Calculated properties

Q: What does PBE give for AuAlN2 (space group R3m)?
A: The mass density is 8.261 g/cc, the average distance from each atom to its closest neighbor is 1.965 Å, the a-axis length is 3.206 Å, the c is 17.07 Å and the average distance from the Au site to its 4 nearest neighbors is 2.159 Å.

Q: What does PBEsol give for AuIn (space group R3̄m)?
A: The mass density is 12.07 g/cc, the average distance from each atom to its closest neighbor is 2.828 Å, the a-axis length is 3.585 Å, the c is 11.56 Å and the shortest Au–X distance (X any atom) is 2.828 Å.

Q: What does PBE give for Y₂Al₃BN₆ (space group Cm)?
A: The mass density is 3.933 g/cc, the average distance from each atom to its closest neighbor is 1.840 Å, the a-axis length is 12.27 Å, the lattice constant b is 3.172 Å, the c is 7.679 Å and the β angle of the conventional unit cell is 92.78 deg.

Task: estimate the PBE result for PdNi₃Si₄ (space group Pm).
Answer: mass density 6.324 g/cc, average distance from each atom to its closest neighbor 2.322 Å, a-axis length 5.308 Å, lattice constant b 3.375 Å, c 5.788 Å and β angle of the conventional unit cell 90.29 deg

Q: What does PBEsol give for In₅P₃As₂ (space group I4̄m2)?
A: The mass density is 5.123 g/cc, the average distance from each atom to its closest neighbor is 2.570 Å, the a-axis length is 4.216 Å, the c is 29.79 Å and the average distance from the As site to its 4 nearest neighbors is 2.616 Å.

As measured, In (A6, I4/mmm) has a density of 7.31 g/cm³ (298 K).
Task: estimate the PBEsol result for indium metal (space group I4₁/amd).
Answer: mass density 7.282 g/cc, average distance from each atom to its closest neighbor 3.025 Å, a-axis length 5.853 Å, c 3.057 Å and average distance from the In site to its 6 nearest neighbors 3.035 Å

Q: What does PBE give for CoAg₃ (space group R3̄m)?
A: The mass density is 9.799 g/cc, the average distance from each atom to its closest neighbor is 2.765 Å, the a-axis length is 2.827 Å, the c is 28.09 Å and the average distance from the Ag site to its 12 nearest neighbors is 2.860 Å.

When NbP (tetragonal, I41md) is measured, the density is 6.5 g/cm³ (298 K).
Task: estimate the PBE result for niobium monophosphide (space group P6̄m2).
Answer: mass density 6.407 g/cc, average distance from each atom to its closest neighbor 2.547 Å, a-axis length 3.332 Å, c 3.340 Å and average distance from the Nb site to its 6 nearest neighbors 2.547 Å

Q: What does PBEsol give for Lu₃AlO₆ (space group Pm)?
A: The mass density is 8.376 g/cc, the average distance from each atom to its closest neighbor is 2.039 Å, the a-axis length is 6.060 Å, the lattice constant b is 3.414 Å, the c is 6.603 Å and the β angle of the conventional unit cell is 109.9 deg.

Task: estimate the rev-vdW-DF2 result for W₃MoS₈ (space group P6̄m2).
Answer: mass density 6.961 g/cc, average distance from each atom to its closest neighbor 2.415 Å, a-axis length 3.170 Å, c 24.77 Å and average distance from the S site to its 3 nearest neighbors 2.415 Å

In the lab, HgS (F-43m) shows a density of 7.7 g/cm³ (zincblende, 300 K) and a = 5.84 Å (β, zincblende, 298 K).
Task: estimate the PBE+D3(BJ) result for β-HgS (space group F-43m).
Answer: mass density 7.482 g/cc, average distance from each atom to its closest neighbor 2.560 Å, a-axis length 5.911 Å and shortest Hg–X distance (X any atom) 2.560 Å

Measurements on LiOH (P4/nmm) find a density of 1.46 g/cm³ (293 K).
Q: What does PBE+D3(BJ) give for anhydrous lithium hydroxide (space group P2₁/m)?
A: The mass density is 1.878 g/cc, the average distance from each atom to its closest neighbor is 1.297 Å, the a-axis length is 2.859 Å, the lattice constant b is 3.005 Å, the c is 5.049 Å and the β angle of the conventional unit cell is 102.4 deg.

Q: What does PBEsol give for Ba₂HfPbO₆ (space group P4/mmm)?
A: The mass density is 8.402 g/cc, the average distance from each atom to its closest neighbor is 2.252 Å, the a-axis length is 5.950 Å, the c is 4.222 Å and the average distance from the Hf site to its 6 nearest neighbors is 2.069 Å.

Task: estimate the PBE result for K2MgSiO4 (space group F-43m).
Answer: mass density 2.377 g/cc, average distance from each atom to its closest neighbor 2.106 Å, a-axis length 8.162 Å and average distance from the Si site to its 4 nearest neighbors 1.636 Å

Q: What does PBEsol give for CsMnAs (space group P4/nmm)?
A: The mass density is 4.182 g/cc, the average distance from each atom to its closest neighbor is 2.812 Å, the a-axis length is 4.078 Å, the c is 12.55 Å and the average distance from the Cs site to its 13 nearest neighbors is 3.912 Å.

Measurements on HAlO2 (Pmn21) find a density of 3.533 g/cm³ (δ) and a = 2.83 Å (single crystal, 295 K, single-crystal X-ray diffraction, on the paper's own axes).
Task: estimate the PBEsol result for δ-HAlO₂ (space group Pmn2₁).
Answer: mass density 3.562 g/cc, average distance from each atom to its closest neighbor 1.361 Å, a-axis length 2.841 Å, lattice constant b 4.186 Å, c 4.703 Å and shortest Al–X distance (X any atom) 1.885 Å

Task: estimate the PBE result for Al₄PSb₃ (space group Amm2).
Answer: mass density 3.781 g/cc, average distance from each atom to its closest neighbor 2.550 Å, a-axis length 4.277 Å, lattice constant b 8.561 Å, c 12.10 Å and average distance from the Al site to its 4 nearest neighbors 2.623 Å

Q: What does PBE+D3(BJ) give for W2PtS4Se2 (space group Cm)?
A: The mass density is 8.132 g/cc, the average distance from each atom to its closest neighbor is 2.406 Å, the a-axis length is 12.29 Å, the lattice constant b is 3.335 Å, the c is 10.27 Å and the β angle of the conventional unit cell is 124.5 deg.

Task: estimate the PBE result for Ga2Al3P2As3 (space group R3m).
Answer: mass density 3.746 g/cc, average distance from each atom to its closest neighbor 2.427 Å, a-axis length 3.991 Å, c 48.90 Å and average distance from the Ga site to its 4 nearest neighbors 2.444 Å

Task: estimate the PBE result for InAlO₃ (space group R32).
Answer: mass density 5.777 g/cc, average distance from each atom to its closest neighbor 1.991 Å, a-axis length 5.240 Å, c 13.76 Å and average distance from the In site to its 6 nearest neighbors 2.205 Å

Task: estimate the LDA result for Cd2SnGeO6 (space group R3).
Answer: mass density 7.259 g/cc, average distance from each atom to its closest neighbor 1.977 Å, a-axis length 5.262 Å and c 14.65 Å

Task: estimate the PBE+D3(BJ) result for ScNbSb₂Cl₂ (space group P6̄m2).
Answer: mass density 5.644 g/cc, average distance from each atom to its closest neighbor 2.794 Å, a-axis length 3.226 Å, c 14.77 Å and average distance from the Sb site to its 9 nearest neighbors 3.163 Å

Q: What does PBE give for NbOS (space group Cmmm)?
A: The mass density is 4.989 g/cc, the average distance from each atom to its closest neighbor is 2.191 Å, the a-axis length is 6.790 Å, the lattice constant b is 8.623 Å, the c is 3.205 Å and the average distance from the S site to its 3 nearest neighbors is 2.450 Å.

Task: estimate the rev-vdW-DF2 result for Sn₄SSe₃ (space group Pm).
Answer: mass density 5.804 g/cc, average distance from each atom to its closest neighbor 2.740 Å, a-axis length 4.426 Å, lattice constant b 4.158 Å, c 11.57 Å and β angle of the conventional unit cell 90.05 deg

Task: estimate the PBEsol result for GaNi2Al (space group Fm-3m).
Answer: mass density 7.554 g/cc, average distance from each atom to its closest neighbor 2.482 Å, a-axis length 5.731 Å and average distance from the Ga site to its 8 nearest neighbors 2.482 Å

In experiments on ZnS (phase not stated), the density is 4.09 g/cm³ (300 K).
Q: What does PBE+D3(BJ) give for B1 zinc monosulfide?
A: The mass density is 5.069 g/cc, the average distance from each atom to its closest neighbor is 2.518 Å, the a-axis length is 5.035 Å and the shortest Zn–X distance (X any atom) is 2.518 Å.

Experimentally, unstrained TlO4Cl (orthorhombic, Pnma) has a density of 4.89 g/cm³.
Q: What does PBE give for TlO4Cl (space group F-43m) (+0.75% biaxial strain in the (110) plane)?
A: The mass density is 4.245 g/cc, the average distance from each atom to its closest neighbor is 1.766 Å, the distance from oxygen to the closest atom in its first coordination shell is 1.467 Å, the longest O–neighbour distance in the first coordination sphere is 1.468 Å and the strain along the (110) plane normal is -0.699 %.

Q: What does PBEsol give for Sr5Zn4Al (space group P4/mmm)?
A: The mass density is 4.248 g/cc, the average distance from each atom to its closest neighbor is 3.317 Å, the a-axis length is 3.847 Å, the c is 19.19 Å and the mean radius of the first coordination shell around the zinc site is 3.466 Å.

Task: estimate the PBE+D3(BJ) result for H₂Sb₂TiO₆ (space group P3̄m1).
Answer: mass density 4.062 g/cc, average distance from each atom to its closest neighbor 1.811 Å, a-axis length 5.815 Å, c 5.437 Å and average distance from the Ti site to its 6 nearest neighbors 1.950 Å

Task: estimate the PBEsol result for HfTi₂NbO₈ (space group Cmmm).
Answer: mass density 6.111 g/cc, average distance from each atom to its closest neighbor 1.991 Å, a-axis length 6.625 Å, lattice constant b 6.659 Å, c 6.100 Å and average distance from the Nb site to its 6 nearest neighbors 2.000 Å

Q: What does PBE give for ScGaAl₂O₆ (space group P3̄m1)?
A: The mass density is 4.283 g/cc, the average distance from each atom to its closest neighbor is 1.920 Å, the a-axis length is 3.172 Å, the c is 11.77 Å and the average distance from the Ga site to its 6 nearest neighbors is 2.079 Å.

Q: What does PBEsol give for CoNi₃Ge₂Si₂ (space group Pm)?
A: The mass density is 7.328 g/cc, the average distance from each atom to its closest neighbor is 2.286 Å, the a-axis length is 5.200 Å, the lattice constant b is 3.325 Å, the c is 5.721 Å and the β angle of the conventional unit cell is 90.16 deg.